Compound & Space group & measured & Functional & Bulk resistivity at room temperature [μΩ cm] \\
\hline
tetragonal Hf$_2$Ge & I4/mcm & resistivity 40 μΩ cm (polycrystal, 293 K, four-probe) & PBEsol & 22.0 \\